First-principles data

1. SrTi2SnO6 [I4mm]: DFT-HSE06 computed band gap 2.1 eV
2. LiAsTe2 [C2/m]: r²SCAN+rVV10 computed band gap 0.2 eV
3. Pd5BH4 [R-3m]: DFT-r2SCAN computed band gap 0.0 eV
4. PdZn5 [P-62m]: DFT-r2SCAN computed band gap 0.0 eV
5. Pt4AsS7 [P2/m]: DFT-HSE06 computed band gap 1.1 eV
6. yttrium oxyfluoride (YOF) [C2/c]: DFT-r2SCAN computed band gap 5.7 eV; vs expt.: YOF (R-3m): band gap = 7.2 eV (powder)
7. AuAlO2 [Pna21]: DFT-HSE06 computed band gap 2.9 eV
8. AgIr3O8 [C2/m], without spin polarization: DFT-r2SCAN computed band gap 0.0 eV
9. Ta2ReAu3 [P4/mmm]: DFT-r2SCAN computed band gap 0.0 eV
10. Mg4Cd3ZnTe8 [P-4]: r²SCAN+rVV10 computed band gap 2.2 eV
11. PdPt2P6 [P21/c]: DFT-HSE06 computed band gap 1.1 eV
12. NbMoTcS6 [P1]: HSE06+D3 computed band gap 1.1 eV